compound  symmetry  case  functional  remark  result  experiment
NaEuZnO3  P63mc  -  the free ion's multiplets  -  free f ion's effective moment at 300 K 3.1 μB  -
rhombohedral FeAlBr6  R3, no. 146  -  r²SCAN+rVV10  -  volume 27.0 Å³ per atom  -
monoclinic AgAl3Te5  Cm, no. 8  -  HSE  -  formation energy -0.49 eV per atom  -
KLiIr2Te4  P-3m1  -  r²SCAN  -  magnetic moment 0.00 μB per atom  -
tetragonal Ca2MgFeSn2  P4/nmm, no. 129  transition: Néel  PBE linear response, mean field  -  mean-field Néel temperature by linear response 327 K  -
rhombohedral Mn2Pb15Se3  R-3m, no. 166  -  r²SCAN+rVV10  -  volume 28.0 Å³ per atom  -
KNiCl3  I4/mcm  -  r²SCAN+U+rVV10 fit to orders, Monte Carlo  -  Néel temperature by the fit to orders 317 K  -
beta-ZrI2  -  -  r²SCAN+rVV10  -  formation energy -1.05 eV per atom  ZrI2 (phase not stated): formation enthalpy = -259 kJ/mol (298 K)
rhombohedral CsCuF6  R-3m, no. 166  -  r²SCAN  -  formation energy -1.64 eV per atom  -
NaCuMnS2  P3m1  -  r²SCAN  -  density 3.74 g/cm³; energy above competing phases 10 meV/atom; cohesive energy 3.78 eV/atom  -
monoclinic NaSbS2  C2/c  -  HSE06 with spin-orbit coupling  -  calculated band gap 1.35 eV  band gap = 1.73 eV (monoclinic, powder, 300 K, UV-Vis diffuse reflectance)
Ac2NiCoO6  R-3  -  HSE  -  volume 11.8 Å³ per atom  -
La3NiO6  P2/m  -  r²SCAN  the magnetic order is undecided  magnetic moment 0.10 μB per atom  -
O'3-NaNiO2  -  -  r²SCAN  -  formation energy -1.40 eV per atom  -
ScCuSi  P-6m2  -  r²SCAN  -  density 4.85 g/cm³; energy above competing phases 41 meV/atom; cohesive energy 4.85 eV/atom; states at Fermi level 0.28 per eV per atom  ScCuSi (TiNiSi type, Pnma): density = 4.81 g/cm³ (X-ray density, X-ray diffraction)
Ta2Si3Te  P4/nmm  -  r²SCAN+rVV10  -  magnetic moment 0.00 μB per atom  -
double perovskite Ba2FeMoO6  -  -  r²SCAN+U  -  formation energy -2.55 eV per atom  -
KFe3O6  C2/m  -  r²SCAN+U  -  formation energy -1.48 eV per atom  -
tetragonal MgCoN  P4_2/mmc, no. 131  -  r²SCAN  -  largest atomic moment 1.37 μB; magnetisation 0.00 T; size of the spin polarisation at Fermi level 0.0 %; lead of parallel spins over the best other order -78 meV per magnetic atom  -
tetragonal LiAlS2  I-42d, no. 122  -  HSE  -  magnetic moment 0.00 μB per atom  -
trigonal Cs2TeO3  P3m1, no. 156  -  r²SCANh  -  calculated least direct gap 4.46 eV; density 4.50 g/cm³  -
triclinic Cs2(ClO4)2·H2O  P1, no. 1  -  r²SCAN+rVV10  -  magnetic moment 0.00 μB per atom  -
tetragonal TlInSe2  I-4m2, no. 119  -  an optimally tuned hybrid with spin-orbit coupling  -  calculated band gap 1.48 eV  TlInSe2 (I4/mcm): band gap = 1.21 eV (single crystal, indirect)
trigonal Ca2Gd  P-3m1, no. 164  -  GGA-PBE  -  calculated band gap 0.00 eV  -
hexagonal NaZnP  P6_3/mmc, no. 194  -  r²SCAN+rVV10  -  density 3.38 g/cm³; energy above competing phases -106 meV/atom; cohesive energy 2.66 eV/atom  -
trigonal Rb3LaV2O8  P-3m1, no. 164  -  r²SCAN  -  magnetic moment 0.00 μB per atom  -
hexagonal Li5ON  P6_3/mmc, no. 194  -  GGA-PBE  -  volume 8.6 Å³ per atom  -
epsilon-Au3In  -  -  r²SCAN  -  shear modulus 16 GPa; Young's modulus 47 GPa  -
monoclinic Li4Ba3Ti2N6  C2/m, no. 12  -  HSE06 with spin-orbit coupling  -  calculated band gap 2.20 eV  -
Lu2HgS2F4  P-3m1  -  r²SCAN+rVV10  -  formation energy -3.03 eV per atom  -
tetragonal Hf5Co4Te2  I4/mmm, no. 139  -  r²SCAN+rVV10  -  density 11.13 g/cm³; energy above competing phases 212 meV/atom; cohesive energy 5.67 eV/atom; states at Fermi level 0.57 per eV per atom  -
cubic Sr2AgBi  Fm-3m, no. 225  -  r²SCAN  -  density 6.30 g/cm³; energy above competing phases 75 meV/atom; cohesive energy 2.91 eV/atom  -